First-principles data

strontium zirconate (SrZrO$_{3}$) in Pm$\bar{3}$m, on the lattice of BaZrO3
functional: HSE06@PBE
calculated direct band gap: 5.479 eV

TaVO$_{5}$ in Pm, at 1.5 GPa
functional: DFT (r2SCAN)
volume: 12.2 Å3/atom
observed: TaVO5 (Pnma) at ambient pressure: volume = 16.19 Å³/atom (diffraction)

tungsten trioxide (WO$_{3}$) in Pm$\bar{3}$m
functional: DFT-PBEsol
ΔH$_{f}$: -2.19 eV/atom
observed: formation enthalpy = -843 kJ/mol, or -2.18 eV/atom (ReO3 type)

ScIn2GaO6 in R3, -2% biaxial strain in the (0001) plane
functional: DFT-PBE
volume: 11.9 Å3/atom

MnFe2Ni9 in P4/mmm, +1.5% biaxial strain in the (110) plane
functional: DFT-PBE
electronic DOS in a window of about ±0.4 eV centered on the Fermi energy: 0.834 states/eV per atom
spin polarisation near the Fermi level: -37.84 %
largest atomic spin magnetic moment: 3.286 Bohr magnetons

RuCo$_{3}$Ag$_{2}$ in Pmmm, on the lattice of RuCo3Ni2
functional: DFT (LDA)
electronic DOS in a window of about ±0.2 eV centered on the Fermi energy: 1.122 states/eV per atom
spin polarisation near the Fermi level: -29.91 %
largest atomic spin magnetic moment: 1.468 Bohr magnetons

lutetium hafnate pyrochlore
functional: DFT-PBE
ΔH$_{f}$: -3.57 eV/atom

CaSO4 in F-43m
functional: GW (G0W0 from PBEsol)
calculated direct band gap: 8.128 eV

ZrGe$_{3}$Si$_{2}$N$_{8}$ in C2, +1.5% biaxial strain in the (001) plane
functional: PET-OMAD-S (machine-learned potential)
strain-induced change in total energy: 5.082 meV per atom
⟨σ$_{∥}$⟩ (tension positive): 4.771 GPa

Al$_{2}$Pb in P$\bar{3}$m1
functional: PBEsol+D3(BJ)
volume: 21.0 Å3/atom

YSi$_{2}$NbO$_{8}$ in I$\bar{4}$, -2.4% biaxial strain in the (001) plane
functional: DFT-PBE
volume: 10.0 Å3/atom

Ba$_{2}$ZrTiO$_{6}$ in Fm$\bar{3}$m
functional: DFT-PBE
static k value: 389.1

SnSe2, sheet
functional: hybrid DFT (HSE06)
electron affinity χ: 5.02 eV

WSeTe, 2D sheet, +4.8% biaxial strain in its plane
functional: DFT (LDA)
lowest optical phonon frequency at Γ (imaginary shown as negative): 138.8 cm^-1

CaCd$_{2}$ZnO$_{4}$ in Cm
functional: MACE-MPA-0 (machine-learned potential)
modulus of rigidity (Hill average): 20.06 GPa
Young's modulus E in the Hill approximation: 55.91 GPa
maximum zone-centre phonon frequency ω$_{max}$ of the modelled cell: 468.4 cm^-1
total energy with respect to the Pm configuration with 46% unlike-atom pairs: -5.500 meV per atom

LiAuCl$_{2}$ in R$\bar{3}$m, at 9 GPa
functional: HSE06+SOC
calculated band gap: 2.05 eV

YSc$_{2}$N$_{3}$ in P$\bar{3}$m1, -1.6% uniaxial strain along [1-100]
functional: PET-OMAD-S+D3(BJ) (machine-learned potential)
strain-induced change in total energy: 3.484 meV per atom
σ$_{uniaxial}$ (tensile > 0): -5.940 GPa

TaWS2Se2 in P3m1, +1.5% biaxial strain in the (0001) plane, other dimensions held
functional: DFT (LDA)
electronic DOS in a window of about ±0.4 eV centered on the Fermi energy: 0.348 states/eV per atom

rock-salt SnSe in Fm-3m
functional: DFT-PBEsol
volume: 26.3 Å3/atom
observed: volume = 27.27 Å³/atom (diffraction)

ZnPbS$_{2}$ in P4mm
functional: LDA (VWN)
calculated band gap: 0.00 eV

Mg$_{2}$ZnO$_{3}$ in P$\bar{3}$m1, -0.8% uniaxial strain along [0001]
functional: DFT (r2SCAN)
calculated band gap: 3.95 eV

In$_{8}$WSSe$_{6}$ in P3m1, at 0.5 GPa
functional: r2SCAN+rVV10
relative volume change: -1.484 %

LaFeSi in I4$_{1}$md
functional: SevenNet-0 (machine-learned potential)
remark: doubtful: it relaxed to a cell whose proportions differ from the given one's by over 8%
ΔH$_{f}$: -0.45 eV/atom

CoB in Pnma, -1.2% uniaxial strain along [010]
functional: DFT-PBE
strain-induced change in total energy: 1.315 meV per atom
σ$_{uniaxial}$ (tensile > 0): -4.014 GPa

Al$_{3}$B$_{5}$N$_{8}$ in Pmm2
functional: r2SCAN+rVV10
remark: doubtful: it includes the strain energy of another functional's geometry
ΔH$_{f}$: -1.05 eV/atom

FePtPdNi in Pmmm
functional: PET-OMat-S (machine-learned potential)
compression modulus: 141 GPa

AgCuO in Cmme, +1.2% uniaxial strain along [001]
functional: hybrid DFT (HSE06)
remark: doubtful: the step to a band edge, which was taken from another method's bands, may not hold here
calculated direct band gap: 1.540 eV

NaAlSi in P4/nmm, -0.75% uniaxial strain along [001]
functional: DFT-PBEsol
cell parameter a: 4.108 angstrom
cell length c: 7.243 angstrom
D$_{calc}$: 2.120 g/cm³
avg. NN distance r$_{NN}$: 2.734 angstrom
smallest first-neighbour distance of sodium: 3.084 angstrom
longest Na–X distance (X = first-shell neighbor): 3.514 angstrom
observed: unstrained NaAlSi (tetragonal anti-PbFCl type, P4/nmm): a = 4.125, c = 7.368 Å (single crystal, single-crystal X-ray diffraction)

MgPb2S2Se in Imm2, +1% biaxial strain in the (100) plane
functional: DFT-PBE
CBM effective mass: 0.24 m₀

9R lithium in R$\bar{3}$m, +2% uniaxial strain along [0001]
functional: BLYP
lowest optical phonon frequency at Γ (imaginary shown as negative): 103.7 cm^-1

NaH in Fm-3m
functional: DFT-PBEsol
modulus of rigidity (Hill average): 20.30 GPa
Young's modulus E in the Hill approximation: 47.49 GPa
elastic modulus C$_{11}$: 47.29 GPa
elastic modulus C$_{12}$: 12.32 GPa
elastic modulus C$_{44}$: 22.42 GPa

TiCoGa$_{5}$ in P4/mmm
functional: DFT-PBE
cell parameter a: 4.079 angstrom
cell length c: 6.504 angstrom
D$_{calc}$: 6.989 g/cm³
avg. NN distance r$_{NN}$: 2.538 angstrom
smallest first-neighbour distance of gallium: 2.430 angstrom
longest Ga–X distance (X = first-shell neighbor): 2.884 angstrom